crystal	symmetry	case	theory	remark	result	experiment
Zn3BeSe3Te	P3m1	-	GGA-PBEsol	-	formation energy -0.56 eV/atom	-
Au2N2C2SO	Pm	biaxially strained by +3% in the (001) plane, cell otherwise fixed	r2SCAN+D3(BJ)	-	lowest optical phonon at the zone centre (negative if imaginary) 31.12 cm⁻¹	-
YLa3S4	Cmmm	-	GGA-PBEsol	-	density of states within about 0.2 eV of the Fermi level 0.506 states/eV per atom; shear modulus (Hill average) 43.39 GPa; Young's modulus (Hill average) 112.6 GPa; Poisson's ratio (Hill average) 0.297; longitudinal speed of sound in a polycrystal 5.175 km/s; transverse speed of sound in a polycrystal 2.778 km/s	-
Al2ScYN4	C2/m	-	N12-SX	-	calculated band gap 1.91 eV	-
Pb2GeSiSe8	C2/m	-	r²SCAN	-	mean distance from the Se site to its first shell of neighbours 2.735 Å	-
ZnCu3V2	P4/mmm	-	r²SCAN	-	resistivity from phonons at 300 K (in the basal plane) 16.71 μΩ cm; resistivity from phonons at 300 K (along c) 38.70 μΩ cm; electron-phonon coupling constant λ 0.583; electrons' mean free path at 300 K 4.375 nm	-
RuLaBa2O6	R-3	(0001) in-plane biaxial strain of -0.75%	GGA-PBEsol	not the ground state; without LO-TO splitting	highest zone-center phonon 738 cm-1	-
Ir5Mo	Cmmm	pressure: 16 GPa	HSE	-	calculated band gap 0.00 eV	-
BaSrHf3O8	Cm	-	HSE	-	volume 15.8 Å³/atom	-
HfNb2C3	Immm	lattice fixed to that of Nb2TiC3	GGA-PBEsol	-	resistivity at 300 K 13.7 μΩ cm	-
B5P3AsSb	R3m	-	r²SCAN	-	formation energy -0.14 eV/atom	-
GaPd2LaMg	I-4m2	-	MACE-MPA-0 (machine-learned potential)	-	formation energy -0.74 eV/atom	-
In2STe2	Imm2	-	r²SCAN	-	mean distance to the nearest neighbour 2.582 Å; lattice constant a 4.394 Å; lattice constant b 12.79 Å; mean distance from the In site to its first shell of neighbours 2.421 Å	-
Ag2RbFrTe2	P-3m1	pressure: 4.5 GPa	AM05	-	lowest optical phonon at the zone centre (negative if imaginary) 48.62 cm⁻¹	-
NbS (niobium monosulfide)	P-6m2	-	DFT-LDA	-	volume 14.9 Å³/atom	volume 15.55 Å³/atom (diffraction)
LaCuSe2	R-3m	-	optPBE-vdW	-	formation energy -1.22 eV/atom	-
PdMoV2	P4/nmm	-	GGA-PBEsol	-	resistivity at 300 K 22.1 μΩ cm	-
Ag2PtNiO4	P2/m	-3% [010] uniaxial strain	HSE	without LO-TO splitting	highest zone-center phonon 730 cm-1	-
Ti2N	Cmcm	-	SCAN	doubtful: it includes the strain energy of another functional's geometry	formation energy -1.46 eV/atom	Ti2N (P42/mnm): formation enthalpy -397.4 kJ/mol (handbook value quoted as experimental)
SrCuIn2Ge	I4mm	-	GGA-PBEsol	-	resistivity at 300 K 13.2 μΩ cm	-
SiGeO4	Cc	-	GGA-PBEsol	-	volume 15.6 Å³/atom	-
Ba3MgO	Pm-3m	-2% biaxial strain in the (001) plane	DFT-LDA	-	density of states within about 0.2 eV of the Fermi level 0.975 states/eV per atom; energy relative to the unstrained cell 2.854 meV/atom; mean in-plane stress, positive in tension -0.881 GPa	-
NaRbO	R-3m	-	PET-OMat-S (machine-learned potential)	-	lowest optical phonon at the zone centre (negative if imaginary) 57.73 cm⁻¹	-
hexagonal diamond silicon	-	+1% axial strain along [0001] at fixed cross-section	PET-MAD-S 1.6 (machine-learned potential)	-	energy relative to the unstrained cell 1.281 meV/atom; uniaxial stress, positive in tension 1.984 GPa	-